Computed values

1. Y4RuNi3 intermetallic (I4/mmm), +1.5% (001) biaxial strain: r2SCAN DOS within ~0.4 eV of EF 0.613 states/eV per atom, energy difference ΔE with respect to the unstrained lattice 4.206 meV per atom, mean biaxial stress (tension positive) 2.466 GPa
2. hafnium tantalum nitride (Hf3Ta5N8) (Amm2): r²SCAN+SOC mean atomic volume 11 Å³ per atom
3. BaZnCdGa2 intermetallic (Imm2): HSE06 (remark: without LO-TO splitting) ω_max(Γ) 170 1/cm
4. chromium manganese phosphide (CrMn3P4) (Pm): PBEsol mean atomic volume 11 Å³ per atom
5. Au2Cs4AsP (Amm2), -0.8% [100] uniaxial strain: HSE06 electron band mass 0.42 m₀
6. calcium nickel nitride (Ca2NiN2) (C2/m), +0.5% [010] uniaxial strain: PBEsol DOS within ~0.2 eV of EF 0.399 states/eV per atom, energy difference ΔE with respect to the unstrained lattice 0.203 meV per atom, stress along the uniaxial loading direction (positive for tension) 0.919 GPa
7. ScOCl (C2/m): r²SCAN+D3(BJ) mean atomic volume 18 Å³ per atom
8. TiPt4Al3 intermetallic (P4/mmm): PET-OMat-S (machine-learned potential) mean atomic volume 15 Å³ per atom
9. AsS2 (C2/m): HSE06+D3 d_min(S–first shell) 2.051 Å, longest S–X distance (X = first-shell neighbor) 2.217 Å
10. cesium titanium tungsten nitride (Cs2TiWN4) (I-4): MACE-MPA-0 (machine-learned potential) (remark: without LO-TO splitting) ω_max(Γ) 1024 1/cm
11. MgAg5Al4 intermetallic (P4/mmm), at the lattice parameters of MgPd5Al4: r2SCAN DOS within ~0.2 eV of EF 0.209 states/eV per atom
12. MnFe intermetallic (Cmmm), +1.2% (010) biaxial strain: PBEsol (remark: doubtful) mean atomic volume 11 Å³ per atom
13. HfFe4Zr intermetallic (F-43m), +2% [001] uniaxial strain, lateral dimensions fixed: GAM DOS within ~0.2 eV of EF 0.551 states/eV per atom, degree of spin polarisation around EF -0.89 %, maximum spin magnetic moment on a single atom 2.256 μ_B
14. MoIr2Co intermetallic (Ama2): TM total magnetic moment per atom 0.3 Bohr magnetons per atom
15. SrAu2 intermetallic (P6/mmm): r2SCAN mean atomic volume 26 Å³ per atom; vs measured: SrAu2 (Imma): volume 24.15 Å³/atom (diffraction)
16. Rh2Ni6La4SiGe7 (I-42m): SevenNet-0 (machine-learned potential) c44 38.73 GPa, νH 0.373, polycrystalline longitudinal elastic wave velocity vl 4.539 km s⁻¹, aggregate shear-wave velocity VS 2.041 km s⁻¹, elastic Debye temperature θD 263.7 K
17. Mg2Mn2S3Se (C2/m): PBEsol mean atomic volume 17 Å³ per atom
18. tantalum molybdenum oxide (TaMo3O8) (R-3), at the lattice parameters of TaRu3O8: MS0 DOS within ~0.4 eV of EF 0.217 states/eV per atom, degree of spin polarisation around EF 93.18 %, maximum spin magnetic moment on a single atom 2.036 μ_B
19. Al2In2BP5 (Cm), +2.4% (010) biaxial strain: PBEsol energy difference ΔE with respect to the unstrained lattice 12.83 meV per atom, mean biaxial stress (tension positive) 4.236 GPa
20. fluorite-type MgF2: GAM νH 0.369; vs measured: MgF2 (tetragonal, P42/mnm): Poisson's ratio 0.271
21. Be2Sn2P3Sb (C2): HSE06 formation enthalpy -0.2 eV per atom
22. nickel lithium phosphide (Ni5LiP) (P4/mmm), +4.5% [110] uniaxial strain: HSE06 (remark: doubtful: the cells may be in different spin or electronic states, so their differences needn't come from the stated change) mean atomic volume 11 Å³ per atom
23. Fe2Ca3O4Cl2 (I4/mmm): r2SCAN calculated density 3.828 g/cc, average nearest-neighbor distance 2.284 Å, cell length a 3.900 Å, c-axis length 20.93 Å, d_avg (Ca site to first-shell neighbours) 2.492 Å
24. cesium indium zinc selenide (CsInZnSe2) (Cmme): LDA+SOC mean atomic volume 31 Å³ per atom